First-principles data

Q: What does r2SCAN give for monoclinic B₄N₃P (space group Pm, #6)?
A: The mean atomic volume is 7.3 Å3/atom.

Task: estimate the r2SCAN result for trigonal ordered Ga₀.₅Al₀.₅Sb (space group P3m1, #156) (uniaxial strain ε = +2% along [0001]).
Answer: mean atomic volume 29.6 Å3/atom

Q: What does PBEsol give for hexagonal zirconium monogermanide (ZrGe) (space group P6₃/mmc, #194)?
A: The mean atomic volume is 20.8 Å3/atom.

Task: estimate the AM05 result for monoclinic hafnium oxide (space group P2₁/c, #14) (at 6 GPa).
Answer: mean atomic volume 11.0 Å3/atom
When HfO2 (P21/c) at ambient pressure is measured, the volume is 11.53 Å³/atom (diffraction).

Q: What does MACE-MPA-0 (machine-learned potential) give for orthorhombic lead tin sulfide (Pb₂SnS₃) (space group Immm, #71)?
A: The mean atomic volume is 26.5 Å3/atom.

Task: estimate the HSE06 result for orthorhombic ordered In₀.₂₅Al₀.₇₅P₀.₅Sb₀.₅ (space group Cmm2, #35).
Answer: mean atomic volume 25.8 Å3/atom

Task: estimate the PBEsol result for Mg4SSe3 (space group R3m).
Answer: mean atomic volume 25.2 Å3/atom

Task: estimate the PBEsol result for cubic lithium hexafluorophosphate (LiPF₆) (space group Fm3̄m, #225).
Answer: mean atomic volume 12.1 Å3/atom